Ba3N2 (R-3c) by r2SCAN+rVV10 -> calculated bandgap 0.4 eV
CdCl₂·H₂O (#62) by r2SCAN+rVV10 -> calculated bandgap 4.0 eV
LaPS (#62) by HSE -> calculated bandgap 0.8 eV
AlGaCdTe₄ (#82) by r²SCAN -> calculated bandgap 1.2 eV
LuWSe2Br3 (P-3) by HSE -> calculated bandgap 1.6 eV
Nb₂Ti₄O₁₃ (#15) by HSE -> calculated bandgap 3.6 eV
CaK₂Ge₂Te₂O₁₂ (#148) by HSE06+D3 -> calculated bandgap 5.3 eV
CdSiO3 (R-3c) by HSE -> calculated bandgap 4.5 eV [experiment: CdSiO3 (P21/c): band gap = 5.1 eV (powder, 10 K, synchrotron UV-VUV luminescence excitation edge)]
RhAsSe (#198) by HSE -> calculated bandgap 1.5 eV
InTiO3 (P-31m) by r²SCAN -> calculated bandgap 2.4 eV
CuCN (#160) by r2SCAN+D4 -> calculated bandgap 2.4 eV
CaRb₂SiO₄ (#82) by HSE -> calculated bandgap 5.1 eV